Computed values

formula, symmetry, case, theory, result, lab value
ordered Mg0.5Zn0.5P, "P4/mmm, no. 123", "wavelength: 532, thickness: 10", "PBEsol, from the optical spectrum", plasma frequency of the Drude term 6.74 eV, -
bismuth sulfobromide, "Pnma, no. 62", -, rev-vdW-DF2, formation enthalpy -0.56 eV per atom, "formation enthalpy -168 kJ/mol (give or take 0.02, at 298 K, from decomposition pressures)"
HfMo8Ga, "R-3m, no. 166", compare: mixture, PBE, equilibrium volume V_0 (GGA-PBE) 16.13 Å³ per atom; formation energy ΔE_f at the Perdew–Burke–Ernzerhof level -0.042 eV per atom, -
SrPtAl4Si2, P4/mmm, -, PBEsol, mass density 5.04 g cm⁻³; density of states at the Fermi level 0.25 per eV per atom, -